Simulation summary

compound, space group, theory, volume [Å³/atom], measured
BiLi2Na, "Fm-3m, #225", r2SCAN, 21.1, -
CTi2Zn MAX phase, -, r2SCAN, 13.7, -
KNO2W, "Pmc2_1, #26", r²SCAN+rVV10, 13.0, -
LiVN2, I-42d, r2SCAN, 11.2, -
NbOs3, "Pm-3m, #221", r2SCAN, 14.9, -
BCaO4Sc, "P2_1/m, #11", r2SCAN, 11.5, "BCaO4Sc (Pnma): volume 11.65 Å³/atom (296 K, diffraction)"
AlRh2Sc, "Fm-3m, #225", PBEsol, 14.6, -
NNaY, "P4/nmm, #129", PBEsol, 20.7, -